DFT results

1. zinc-blende CdS (F-43m), at 4 GPa: GGA-PBE calculated band gap 1.11 eV; vs experiment: CdS (sphalerite, F-43m) at ambient pressure: band gap = 2.42 eV (298 K)
2. MgMnSe2 (Cm): GGA-PBE calculated band gap 0.88 eV
3. MoSSe, two-dimensional (2D) nanosheet: HSE06@PBE calculated band gap 2.00 eV
4. SnCO4 (C2): HSE06@PBE calculated band gap 4.04 eV
5. AlRhCo2 (R-3m), on the lattice of IrRhCo2: RPBE calculated band gap 0.00 eV
6. hafnium silicate (HfSiO₄) (Fmmm), ε_biax = +1.2% in the (100) plane: GGA-PBEsol calculated band gap 4.17 eV; vs experiment: unstrained HfSiO4 (amorphous): band gap = 6.0 eV
7. MgNiO₂ (C2/m): GGA-PBE (remark: doubtful) calculated band gap 1.13 eV
8. CaZrO₂Se (P4/mmm): SCAN calculated band gap 2.33 eV
9. Cu₂ScGaO₄ (P3̄m1): HSE calculated band gap 2.53 eV
10. rock-salt ScN (Fm-3m), +2% biaxial strain in the (001) plane, other dimensions held: HSE calculated band gap 0.94 eV; vs experiment: unstrained ScN (Fm-3m): band gap = 0.9 eV
11. SrPbHfTiO₆ (Pmm2), uniaxially strained by -2.4% along [100]: GGA-PBE calculated band gap 2.29 eV
12. Al2O3 (R3m), +0.75% biaxial strain in the (0001) plane: HSE06@PBE calculated band gap 5.91 eV; vs experiment: unstrained Al2O3 (α (sapphire), R-3c): band gap = 8.8 eV
13. InAl2Sb3 (P3m1), +1% uniaxial strain along [0001]: GW (G0W0@PBE) (remark: doubtful: the step to a band edge, which was taken from another method's bands, may not hold here) calculated band gap 1.11 eV
14. zinc selenate (ZnSeO₄) (Cmcm): PBEsol+D3 calculated band gap 1.81 eV
15. η-Hf₃N₂, ε_biax = -2% in the (0001) plane: GGA-PBEsol calculated band gap 0.00 eV
16. GeSb₂STe₃, two-dimensional (2D) nanosheet, in-plane uniaxial ε = -3%, ⊥ shortest lattice translation: r²SCAN calculated band gap 0.47 eV
17. Li₂BiNbO₆ (R3): PBEsol0 calculated band gap 3.38 eV
18. Hf2ZrSnSe8 (I-42m): HSE06@PBE calculated band gap 1.23 eV
19. Ti₆VC₂N₅ (R3m), ε_biax = +0.5% in the (0001) plane: GGA-PBE calculated band gap 0.00 eV
20. Mg₄S₂SeTe (Cmmm): GGA-PBEsol calculated band gap 0.99 eV
21. MoS2, sheet, -1.6% uniaxial strain in its plane, at right angles to a shortest lattice vector: GGA-PBE calculated band gap 1.73 eV
22. Zn₄S₂SeTe (P3m1), uniaxially strained by +3% along [0001]: HSE06@PBE calculated band gap 0.99 eV
23. ordered In₀.₅Al₀.₅P (P3m1), with the lattice vectors of GaAlP₂: GW (G0W0@PBE) calculated band gap 2.04 eV; vs experiment: In0.5Al0.5P (alloy, F-43m): smallest direct gap = 2.69 eV (film, 5 K)
24. zinc-blende lithium chloride: AM05 calculated band gap 6.12 eV; vs experiment: LiCl (rock salt, Fm-3m): band gap = 9.4 eV (mostly low-temperature values)